DFT results

Within r²SCAN, LaMgO₆RuSr [R3, No. 146] is found to have a V/N of 12.2 Å³ per atom.
LiCuZnGa [F-43m] was studied in r²SCAN, where its V/N equals 13.0 Å³ per atom.
Within r²SCAN, Sc4Zr3S12 [P2/m] is found to have a V/N of 22.6 Å³ per atom.
B₄CaIr₄Sc [F222, No. 22] was studied in r²SCAN, where its V/N equals 14.3 Å³ per atom.
Within GGA-PBE, AsF₆K [P6₃mc, No. 186] is found to have a V/N of 27.2 Å³ per atom. Experimentally, AsF6K (R-3) has a volume of 14.17 Å³/atom (291 K, diffraction).
Within r²SCAN, BaO₂Sr [P6₃/mmc, No. 194] is found to have a V/N of 18.8 Å³ per atom.
Within r²SCAN, Bi₉Cd₉La₂ [Cm, No. 8] is found to have a V/N of 33.8 Å³ per atom.
B₂CdMgO₅ [P1, No. 1] was studied in r²SCAN, where its V/N equals 10.2 Å³ per atom.